Formula, Symmetry, System, Method, Remark, Result, experiment
Ba2FeNbO6 (barium ferroniobate), P4/mmm, "Cl-for-O substitution (next to 1 Fe and 1 Nb), 16.7% Cl doping", r2SCAN, not the ground state, cell length a 4.030 Å; c-axis lattice parameter 10.01 Å; ΔV/V (per-atom volumes) 20.99 %, -
Ta2S5, C2/m, -, PBE+D3(BJ), -, cell length a 15.32 Å; cell length b 3.391 Å; c-axis lattice parameter 5.646 Å; mass density 6.151 g/cm^3; ⟨dNN⟩ 2.405 Å; conventional-cell β 106.0 °, -
InPd2Sb, -, "(100) surface slab, approximately 8 Å thick, indexed in the unit cell of the ordered structure", PBE, -, cell length a 5.267 Å; cell length b 5.659 Å; ⟨dNN⟩ 2.710 Å; distance between the outermost atomic planes 5.478 Å, -
PbSiGe2, Pmm2, -, PBEsol, -, cell length a 4.151 Å; cell length b 4.190 Å; c-axis lattice parameter 5.984 Å, -
HfTiN2, P4/mmm, "Nb substituting for Hf, 1 in 8", PBEsol, -, "cell length a 3.088 Å; c-axis lattice parameter 4.357 Å; doped-site bond distance d_avg, averaged over the 6 nearest neighbours 2.195 Å; ΔV/V (per-atom volumes) -0.537 %", -
Sn2NbSe6, -, ultrathin sheet, PBEsol, -, cell length a 3.659 Å; cell length b 10.23 Å; ⟨dNN⟩ 2.628 Å; distance between the outermost atomic planes 3.250 Å; avg. distance from Nb to its 6 NNs 2.600 Å, -
2H-tungsten(IV) telluride, P63/mmc, "P-for-Te substitution, 25% P doping", rev-vdW-DF2, -, "cell length a 3.484 Å; c-axis lattice parameter 13.45 Å; doped-site bond distance d_avg, averaged over the 3 nearest neighbours 2.423 Å; ΔV/V (per-atom volumes) -7.543 %", -
In4SnS8, R3m, "P substituting for S (next to 2 In and 1 Sn), 1 in 16", PBEsol, -, "cell length a 7.522 Å; c-axis lattice parameter 18.50 Å; doped-site bond distance d_avg, averaged over the 3 nearest neighbours 2.604 Å; ΔV/V (per-atom volumes) 0.183 %", -
KNa3In2Al2, P-4m2, "Tl substituting for In (site 2 of 2), 1 in 8", PBEsol, -, "cell length a 5.137 Å; c-axis lattice parameter 7.323 Å; doped-site bond distance d_avg, averaged over the 8 nearest neighbours 3.205 Å; ΔV/V (per-atom volumes) 0.426 %", -
MoSeS, P-3m1, "Bi substituting for Mo (next to 6 S), 25% Bi", PBE+D3(BJ), -, "cell length a 3.327 Å; c-axis lattice parameter 25.11 Å; doped-site bond distance d_avg, averaged over the 6 nearest neighbours 2.693 Å; ΔV/V (per-atom volumes) 8.689 %", -
tetragonal palladium monoxide, P42/mmc, -, PBE, -, cell length a 3.088 Å; c-axis lattice parameter 5.407 Å, a = 3.04 Å (B17 type)
Li2CaSiO4 (lithium calcium orthosilicate), I-42m, -, r2SCAN, -, cell length a 5.032 Å; c-axis lattice parameter 6.454 Å, "a = 5.047, c = 6.486 Å (tetragonal I-42m)"
PbTa3, Pm-3n, "Hf-for-Ta substitution, sublattice concentration 1/24", PBEsol, -, "cell length a 5.320 Å; doped-site bond distance d_avg, averaged over the 14 nearest neighbours 3.115 Å; ΔV/V (per-atom volumes) 0.631 %", -
3C-gallium monophosphide, -, -, PBE, -, cell length a 5.505 Å, a = 5.451 Å (powder X-ray diffraction)
TaTiSi2, R-3m, -, PBE, -, cell length a 3.608 Å; c-axis lattice parameter 17.84 Å, -
SiC (carborundum), Imm2, "Ga-for-Si substitution, 1-in-16 doping, with -3% equibiaxial strain parallel to (110)", PBEsol, -, cell length a 2.990 Å; cell length b 3.141 Å; c-axis lattice parameter 4.228 Å; ΔV/V (per-atom volumes) 0.794 %, -
Pd2PtNi5, P4/mmm, "Fe substituting for Pd, 25% Fe", PBEsol, -, "cell length a 5.195 Å; c-axis lattice parameter 3.541 Å; doped-site bond distance d_avg, averaged over the 12 nearest neighbours 2.531 Å; ΔV/V (per-atom volumes) -1.704 %", -
PbIn, C2/m, -, PBEsol, -, cell length a 5.930 Å; cell length b 3.441 Å; c-axis lattice parameter 5.820 Å; mass density 9.525 g/cm^3; ⟨dNN⟩ 3.381 Å; conventional-cell β 109.0 °, -
Ga4Se3S, P3m1, "Si-for-Ga substitution (site 3 of 4), 25% Si doping", PBE+D3(BJ), -, "cell length a 3.777 Å; c-axis lattice parameter 15.41 Å; doped-site bond distance d_avg, averaged over the 4 nearest neighbours 2.398 Å; ΔV/V (per-atom volumes) -0.411 %", -
ZrHf3N4, Imm2, "Bi-for-Hf substitution (site 2 of 2), 6.67% Bi doping", LDA, -, "cell length a 3.132 Å; cell length b 10.81 Å; c-axis lattice parameter 5.423 Å; doped-site bond distance d_avg, averaged over the 6 nearest neighbours 2.431 Å; ΔV/V (per-atom volumes) 2.024 %", -
Ga2AlAs2Sb, Imm2, -, PBE, -, cell length a 4.183 Å; cell length b 4.190 Å; c-axis lattice parameter 17.70 Å; mass density 4.690 g/cm^3; ⟨dNN⟩ 2.538 Å; shortest interatomic distance 2.510 Å, -
ZnMgGeS4, Imma, -, r2SCAN, -, cell length a 7.308 Å; cell length b 7.329 Å; c-axis lattice parameter 10.26 Å; mass density 3.513 g/cm^3; ⟨dNN⟩ 2.413 Å; avg. distance from Ge to its 6 NNs 2.441 Å, -
AlGa2ScO6, R3, -, PBE, -, cell length a 5.072 Å; c-axis lattice parameter 13.71 Å, -
Pt3S2Se4, P3m1, "Br substituting for Se (site 4 of 4), 25% Br", PBE+D3(BJ), -, "cell length a 3.705 Å; c-axis lattice parameter 14.90 Å; doped-site bond distance d_avg, averaged over the 3 nearest neighbours 2.674 Å; ΔV/V (per-atom volumes) 4.284 %", -